Computed values

Experimentally, CdZnSe2 (alloy, F-43m) has a band gap of 2.1 eV (experimental value quoted from Adachi's 2009 compilation). When CdZnSe2 [R3m] is calculated with hybrid DFT (HSE06), the calculated band gap is 1.69 eV. When Ti substituting for La in AlLaB$_2$O$_6$ [R$\bar{3}$] (substituted fraction x = 1/4) is calculated with PBEsol+SOC, the total spin moment per cell is 0.999 μ_B, the maximum site-projected spin moment is 0.909 μ_B and the magnitude of the largest atomic orbital magnetic moment is 0.399 μ_B. We ran DFT-LDA on Co substituting for Pt (site 1 of 2) in Ti6Pt7Al16 [Fm-3m] (1 in 7) and found that its substitution energy E$_{sub}$ is 0.95 eV. We ran DFT (r2SCAN) on Nb substituting for Sn in SnSc$_6$MgN$_8$ [P$\bar{4}$2m] (substituted fraction x = 1/4) and found that its a-axis lattice constant is 4.874 Å, its unit-cell edge length c is 9.676 Å, its average distance from the dopant site to its 4 nearest neighbors is 1.971 Å and its change in average atomic volume is -0.242 %. We ran SG4 on Al$_5$CoTa [P4/mmm] and found that its electronic DOS in a window of about ±0.4 eV centered on the Fermi energy is 0.484 states/eV per atom. When a sheet of AgScP$_2$Se$_6$ [P$\bar{3}$1c] (1 ML) is calculated with r2SCAN+D3(BJ)-ATM, the conduction band minimum below the vacuum level is 4.00 eV. We ran DFT (r2SCAN) on Cl substituting for O (site 2 of 4) in IrBi3O7 [Cmcm] (1 in 28) and found that its electronic DOS in a window of about ±0.4 eV centered on the Fermi energy is 0.336 states/eV per atom. We ran DFT (r2SCAN) on the (001) face of Bi$_3$Te$_2$Se$_2$ [C2/m] (14.8-Å-thick slab) and found that its workfunction is 4.03 eV. When W3NbMo2Pt2 [I212121] is calculated with DFT (PBEsol), the electronic DOS in a window of about ±0.4 eV centered on the Fermi energy is 0.874 states/eV per atom. We ran DFT (r2SCAN) on the (100) face of AlNaSi [P4/nmm] (12.3-Å-thick slab) and found that its surface formation energy is 0.68 J/m2. We ran MS1 on a neutral Ni vacancy in Ga$_3$NiRh$_2$ [P4/mmm] (24-atom supercell, elemental reference states) (remark: doubtful: it includes the strain energy of another functional's geometry) and found that its defect formation enthalpy ΔH$_f$ is 0.48 eV. When ordered HgSe$_{0.5}$S$_{0.5}$ [P2$_1$/m] is calculated with DFT-LDA (remark: doubtful: it includes the strain energy of another functional's geometry), the mixing enthalpy with respect to Pnma HgS and Pnma HgSe is 5.212 meV atom⁻¹. We ran r2SCAN+SOC on Ge substituting for C (site 2 of 8) in WSi$_7$C$_8$ [Pm] (substituted fraction x = 1/16) and found that its electronic DOS in a window of about ±0.4 eV centered on the Fermi energy is 0.152 states/eV per atom. When the (001) face of Ni$_8$Sb [I4/mmm] (5.4-Å-thick slab) is calculated with DFT (PBEsol), the surface formation energy is 2.20 J/m2. When Eu substituting for La (site 1 of 2) in cubic La2O3 [Ia-3] (1 in 16) is calculated with hybrid DFT (HSE06), the calculated energy separation between the highest filled and lowest empty states is 3.602 eV, the total spin moment per cell is 6 μ_B and the maximum site-projected spin moment is 5.919 μ_B. We ran PET-MAD-S 1.6 (machine-learned potential) on a neutral Zn vacancy in ZnMg$_5$ [R32] (48-atom cell, Zn-rich growth conditions) and found that its defect formation enthalpy ΔH$_f$ is 0.89 eV.